Simulation summary

DFT-HSE06 run on LiU₃O₈ (P6̄) finished: maximum magnetic moment on an individual atom = 0.88 μ_B, spontaneous magnetization = 0.00 T, energy by which FM order is favored over the best competing order = -4 meV per magnetic atom
r²SCAN+rVV10 run on Na₂AgGdBr₆ (C2) finished: formation energy per atom = -1.64 eV per atom
r²SCAN+rVV10 run on Mg₂Hg₂Te₃Se (C2) finished: average volume per atom = 32.2 Å³ per atom
r²SCAN+rVV10 run on LiInSnO4 (P4122) finished: computed E_gap = 2.22 eV
DFT-r2SCAN run on Zn₁₆SnSi₇O₄₀(021) surface (Cm) (remark: may be polar) finished: surface energy per unit area = 0.99 J/m²
DFT-r2SCAN run on rock salt ytterbium(II) oxide finished: average volume per atom = 13.6 Å³ per atom; vs measured: volume = 14.35 Å³/atom (diffraction)
DFT-r2SCAN run on LiCuIn₄(211) surface (I422) finished: surface energy per unit area = 0.51 J/m²
DFT-r2SCAN run on LiAg₃(221) surface (Pm3̄m) finished: surface energy per unit area = 0.94 J/m²
r²SCAN+rVV10 run on RbTmBr₄ (C2/c) finished: average volume per atom = 43.3 Å³ per atom
r²SCAN+rVV10 run on YSbO₄ (P2₁/c), spin-restricted finished: computed E_gap = 2.79 eV
r²SCAN+rVV10 run on Y₃AlO (Pm3̄m) finished: mass per unit volume = 4.93 g/cm³, E_hull (compound itself excluded from the hull) = -3 meV per atom, cohesive energy = 5.44 eV per atom, electronic density of states at the Fermi level N(EF) = 0.56 per eV per atom
DFT-r2SCAN run on Nb₂NiSi₂(201̄) surface (C2/m), spin-restricted finished: work function = 4.51 eV
DFT-r2SCAN run on Lu₂Cu₂Ga₃(010) surface (Cmmm) (remark: on (010), with the saddle 0.09 eV below the gas) finished: dissociative adsorption barrier of gas-phase NH₃ (r2SCAN) = 0.00 eV
DFT-r2SCAN run on Sc2Mn3Si (P63/mmc) finished: bulk modulus K = 78 GPa
DFT (LDA) run on ZrMoN (P4/nmm) finished: average volume per atom = 12.9 Å³ per atom
r²SCAN+rVV10 run on Sr₂Pd₂Sn (C2/c) finished: modulus of rigidity = 24 GPa, E-modulus = 63 GPa
DFT-r2SCAN run on Fe₃Co₄Ge (P4/mmm) finished: magnetization M = 1.97 μ_B/atom
DFT-r2SCAN run on MnN (manganese mononitride) (P6₃/mmc) finished: modulus of rigidity = 67 GPa, E-modulus = 179 GPa
DFT-PBEsol run on tetragonal pentamolybdenum trisilicide(111) surface (I4/mcm) finished: surface energy per unit area = 2.77 J/m²
DFT-r2SCAN run on Sr₁₂LaLu₂₃O₄₈ (Cm) finished: average volume per atom = 14.2 Å³ per atom
r²SCAN+rVV10 run on Cd₅TeSe₄ (I4̄m2) finished: average volume per atom = 29.6 Å³ per atom
r²SCAN+U run on Magnéli phase V₉O₁₇ finished: modulus of rigidity = 105 GPa, E-modulus = 271 GPa
DFT-PBEsol run on Ta4Mo3Ir (Im-3m) finished: magnetization M = 0.00 μ_B/atom
DFT-r2SCAN run on CaMnO3 (Pnma), (001) surface finished: surface energy per unit area = 1.36 J/m²
r²SCAN+rVV10 run on Cd₂TeSe (P4̄m2) finished: mass per unit volume = 5.71 g/cm³, E_hull (compound itself excluded from the hull) = 15 meV per atom, cohesive energy = 2.57 eV per atom
r²SCANh run on Sr₁₆Ge₁₅RuO₄₈ (Fm3̄m) finished: mass per unit volume = 6.36 g/cm³, E_hull (compound itself excluded from the hull) = 79 meV per atom
DFT-r2SCAN run on LiAlZrO₄ (Imma), neutral oxygen-site vacancy (VO) finished: total magnetic moment change ΔM upon vacancy formation = 0.00 μ_B
r²SCAN+D4 run on Ga3AlSe4 (P63mc) finished: formation energy per atom = -0.72 eV per atom
DFT-r2SCAN run on Sr3Rh2Sn7 (Cmmm), (001) surface finished: surface energy per unit area = 0.75 J/m²
r²SCAN+rVV10 run on GeI2Cl (C2/m), (110) surface finished: surface energy per unit area = 0.10 J/m²
G0W0 from r²SCAN, before the exciton run on BaSc₂Te₄ (Pnma) finished: computed G₀W₀ quasiparticle gap (excitonic effects neglected) = 1.45 eV
the study of a defect (r²SCAN+rVV10, against HSE06's band edges) run on Pb2Ti3O8 (C2/m), interstitial Ni finished: defect formation energy E_f (EF at midgap, most favorable chemical potentials) = 0.32 eV, ΔEf of the interstitial (EF at mid-gap, μ of the pure element) = 0.32 eV